Calculated properties

We ran r2SCAN on gallium aluminum arsenide (GaAlAs2) in P3m1 (+1% isotropic strain within the (0001) plane) and found that its lowest optical phonon at the zone centre (negative if imaginary) is 66.76 cm⁻¹, its mean lattice thermal conductivity at 300 K is 41.74 W/(m K), its lattice thermal conductivity across the c axis at 300 K is 45.08 W/(m K) and its mean lattice thermal conductivity at 300 K with a single isotope of each element is 42.61 W/(m K). Measurements on unstrained Al0.5Ga0.5As (alloy, F-43m) find a thermal conductivity of 11 W/(m K) (alloy).
When sodium strontium aluminum hydride (NaSrAlH6) in F-43m is calculated with HSE06, the lowest optical phonon at the zone centre (negative if imaginary) is 13.84 cm⁻¹.
We ran LDA on TaNb2Ge6 in C222 and found that its density of states within about 0.2 eV of the Fermi level is 0.396 states/eV per atom.
When Cu2CrS4 in I-42m (at 8 GPa) is calculated with M11-L, the calculated smallest direct gap is 0.797 eV.
We ran PBEsol on cadmium tin selenide (Cd5Sn3Se8) in R-3m (-3% isotropic strain within the (0001) plane) and found that its lowest optical phonon at the zone centre (negative if imaginary) is 37.79 cm⁻¹.
When Cu2CdSiSe2Te2 in Fmm2 is calculated with PBEsol, the elastic Debye temperature is 232.8 K.
When Ta3Cu2 in I4/mmm is calculated with PBEsol, the volume is 15.3 Å³ per atom.
When lanthanum nickel indium carbide (La2NiInC) in P4/mmm is calculated with HSE06, the calculated band gap is 0.00 eV.
We ran PET-MAD-S 1.6 (machine-learned potential) on intermetallic SrAgZn2Sn in Imm2 and found that its shear modulus (Hill average) is 20.67 GPa, its Young's modulus (Hill average) is 54.78 GPa, its Poisson's ratio (Hill average) is 0.325, its longitudinal speed of sound in a polycrystal is 3.498 km/s, its transverse speed of sound in a polycrystal is 1.782 km/s and its elastic Debye temperature is 209.9 K.
We ran r2SCAN on SrW2O6 in C2/m (-1% biaxial strain in the (001) plane) and found that its calculated smallest direct gap is 1.661 eV.
We ran HISS on calcium zinc silicide (CaZnSi) in I41md and found that its density of states within about 0.2 eV of the Fermi level is 0.276 states/eV per atom, its shear modulus (Hill average) is 37.52 GPa, its Young's modulus (Hill average) is 93.18 GPa, its elastic constant C11 is 95.47 GPa, its elastic constant C12 is 45.62 GPa and its elastic constant C13 is 23.98 GPa.
When L12 NbRh3 (-3% isotropic strain within the (110) plane) is calculated with HSE06 (remark: without LO-TO splitting), the top optical phonon is 280 cm⁻¹.
We ran SOGGA on intermetallic Zn3PdCu4 in Im-3m and found that its density of states within about 0.4 eV of the Fermi level is 0.293 states/eV per atom, its shear modulus (Hill average) is 34.24 GPa, its Young's modulus (Hill average) is 95.63 GPa, its highest zone-centre vibration of the computed cell is 263.5 cm⁻¹ and its Poisson's ratio (Hill average) is 0.397.
When Ba3V2O8 in R-3m is calculated with r2SCAN+SOC, the calculated smallest direct gap is 4.344 eV. Measurements on Ba3V2O8 (R-3m) find an optical gap of 4.0 eV (rhombohedral, fundamental absorption boundary, optical absorption).
We ran PBEsol on BaPdO3 in R-3 and found that its calculated band gap is 0.72 eV.
We ran HSE06 on potassium tantalum oxide (KTaO3) in Pm-3m and found that its volume is 12.7 Å³ per atom. Experimentally, it has a volume of 12.69 Å³/atom (298 K, diffraction).